Formula, Space group, Case, Theory, Remark, Result, measured
Al3BN4, Cm, (11-1) surface, r2SCAN meta-GGA, -, specific surface energy 1.91 J/m2, -
In2TeS2(211) surface, "I41md, #109", -, r2SCAN+rVV10, may be polar, specific surface energy 0.60 J/m2, -
Ti3W2MoB4, "Amm2, #38", -, r2SCAN meta-GGA, -, B_0 265 GPa, -
Ca3TeO6, "P21/c, #14", -, r2SCAN+rVV10, -, D_calc 4.44 g cm⁻³; energy relative to competing phases -75 meV per atom; crystal binding energy relative to isolated atoms 5.31 eV/atom, -
Na2Mn3O7, "P-1, #2", -, r2SCAN+U, -, calculated smallest direct gap 2.12 eV, -
Ra3La(CN2)2F5, "Cm, #8", -, HSE06 hybrid DFT, -, volume 17.7 A^3/atom, -
Si2(CN2)N2(110) surface, "Aea2, #41", -, r2SCAN meta-GGA, perhaps lowered by a distortion, specific surface energy 1.47 J/m2, -
YInTe2, "R-3m, #166", -, r2SCAN+rVV10, -, D_calc 5.73 g cm⁻³; energy relative to competing phases 19 meV per atom; crystal binding energy relative to isolated atoms 4.14 eV/atom, -
FeCd, "P6/mmm, #191", -, r2SCAN meta-GGA, -, D_calc 7.65 g cm⁻³; energy relative to competing phases 356 meV per atom; crystal binding energy relative to isolated atoms 2.51 eV/atom; density of states at the Fermi energy 0.54 per eV per atom, -
CaTi2O4, Cmcm, (130) surface, r2SCAN meta-GGA, -, specific surface energy 1.03 J/m2, -
MgAuSb, "F-43m, #216", -, r2SCAN meta-GGA, -, B_0 79 GPa, -
Fe9Pb2Ge7, "P6/mmm, #191", -, r2SCAN meta-GGA, -, D_calc 8.38 g cm⁻³; energy relative to competing phases 152 meV per atom; crystal binding energy relative to isolated atoms 4.05 eV/atom; density of states at the Fermi energy 0.43 per eV per atom, -
K2Mo2O7, "P-1, #2", -, "G₀W₀@r2SCAN, before the exciton", -, calculated G0W0 band gap without excitonic effects 5.88 eV, -
Li4Sr3Si2N6, "C2/m, #12", -, r2SCAN meta-GGA, -, rigidity modulus 67 GPa; modulus of elasticity 164 GPa, -
Fe6GeB2, C2/m, (001) surface, r2SCAN meta-GGA, -, specific surface energy 2.03 J/m2, -
NaSr2AlP3(001) surface, "C2/m, #12", -, r2SCAN meta-GGA, -, specific surface energy 0.75 J/m2, -
Ti6CN2, C2/m, -, the RPA on formation and cohesion (on r2SCAN's orbitals), from hcp Ti, RPA-calculated E_form -1.08 eV/atom, -
Hg3Bi4Sb2, P-1, (011) surface, r2SCAN+rVV10, -, workfunction 4.22 eV, -
CrCo6Ga5, "Cmmm, #65", -, r2SCAN meta-GGA, -, rigidity modulus 92 GPa; modulus of elasticity 236 GPa, -
alpha-Al2O3, "R-3c, #167", start: r²SCAN, G₀W₀@r2SCAN, -, "G0W0-corrected r2SCAN minimum direct band gap 9.64 eV; E_g,dir − E_g (G0W0 on r2SCAN) 0.00 eV", band gap 8.8 eV
Ca2Fe7O11, "C2/m, #12", -, r2SCANh, -, volume 10.4 A^3/atom, -
ordered Rb0.5K0.5S, "P-62m, #189", -, r2SCAN+rVV10, -, magnetic moment 0.00 μB/atom, -
Ca3SiBr2, C2/m, -, HSE06 hybrid DFT, -, calculated smallest direct gap 1.30 eV, -
Ti4SiC3, P63/mmc, -, r2SCAN meta-GGA, -, D_calc 4.59 g cm⁻³; energy relative to competing phases -2 meV per atom; crystal binding energy relative to isolated atoms 6.72 eV/atom; density of states at the Fermi energy 0.35 per eV per atom, density 4.59 g/cm³ (theoretical density from lattice parameters)
CrCoIr2, "Pmmn, #59", -, DFT (PBEsol), -, magnetic moment 0.00 μB/atom, -
Ba3Si4P6, "P21/m, #11", -, r2SCAN meta-GGA, -, formation energy per atom -0.82 eV/atom, -
K5SnAs3, P21/c, -, r2SCAN+rVV10, -, calculated band gap E_g 1.01 eV, -
MgInAlS4, "I-4, #82", -, r2SCAN+rVV10, -, volume 23.6 A^3/atom, -
ZrV6P4, P-6m2, -, the RPA on formation and cohesion (on r2SCAN's orbitals), from hcp Zr, RPA-calculated E_form -0.88 eV/atom, -
Sr2NiRh, P21/m, -, r2SCAN meta-GGA, -, volume 26.6 A^3/atom, -
ZnBeSi2N4, "I-4, #82", -, AFQMC on the volume (with the RPA's size correction), -, bulk modulus from auxiliary-field quantum Monte Carlo 215 GPa; AFQMC equilibrium volume 9.34 A^3/atom; AFQMC volume correction 0.6 %, -
HoTiO3Cl(001) surface, "C2/m, #12", -, r2SCAN+rVV10, -, specific surface energy 0.54 J/m2, -